Formula & Space group & System & Functional & Result & measured \\
\hline
monoclinic Ta$_{4}$ZrNbC$_{2}$N$_{4}$ & Cm & - & HSE06 & volume per atom 11.8 Å3/atom & - \\
Ba2MgAlBO6 & R3m & - & r²SCAN+D4 & hole effective mass (harmonic mean over directions) 1.295 m_0; maximum phonon frequency at Γ (simulation cell) 1163 1/cm & - \\
BiTeS & C2/m & +3.6% uniaxial strain along [010], other dimensions held & PBEsol & lowest zone-center optical phonon frequency (negative if imaginary) 27.18 1/cm & - \\
tetragonal Ir$_{4}$PdPt$_{3}$ & I4/mmm & - & r²SCAN+rVV10 & volume per atom 14.5 Å3/atom & - \\
trigonal SrCoO$_{6}$I & P312 & - & PBEsol & volume per atom 13.1 Å3/atom & - \\
orthorhombic MgLuNO & Pmc2$_{1}$ & on the lattice of MgLaNO & HSE06 & lowest zone-center optical phonon frequency (negative if imaginary) 92.11 1/cm & - \\
trigonal TiCrSi$_{3}$C$_{5}$ & P3m1 & - & MS2 & net magnetization 0.20 μB per atom & - \\
Sc2Se & P63mc & on the lattice of Sc2S & PBEsol & lowest zone-center optical phonon frequency (negative if imaginary) 69.78 1/cm & - \\
cubic Na$_{2}$Pt & Fm$\bar{3}$m & - & HSE06 & formation enthalpy 0.01 eV per atom & - \\
NaKTe & P-62m & - & PBEsol & volume per atom 35.7 Å3/atom & NaKTe (Pnma): volume = 33.78 Å³/atom (diffraction) \\
2H-carborundum & P6$_{3}$mc & +3% shear strain between [1-100] and [11-20] & rev-vdW-DF2 & elastic strain energy 5.791 meV atom⁻¹; stress in shear 5.920 GPa & - \\
monoclinic dilithium metasilicate & Cc & - & PBEsol & Debye characteristic temperature from elastic data 654.9 K & - \\
monoclinic Ag$_{3}$BiS$_{4}$ & C2/m & on the lattice of Ag3BiSe4 & LDA & electronic DOS in a window of about ±0.2 eV centered on the Fermi energy 0.371 states/eV per atom & - \\
rhombohedral SnZrCl$_{6}$ & R$\bar{3}$ & -0.8% uniaxial strain along [0001] & HSE06 & mean strain normal to the load axis 0.377 % & - \\
tetragonal Sr$_{2}$CoAuC & P4/mmm & - & r2SCAN & mass per unit volume 6.811 g cm⁻³; average nearest-neighbor distance 2.472 angstrom; cell parameter a 5.470 angstrom; lattice parameter c 3.610 angstrom; mean distance d$_{avg}$ of the 2 nearest atoms from the C site 1.805 angstrom & - \\
rhombohedral Sc$_{3}$AlN$_{4}$ & R$\bar{3}$m & - & optB86b-vdW & volume per atom 10.6 Å3/atom & - \\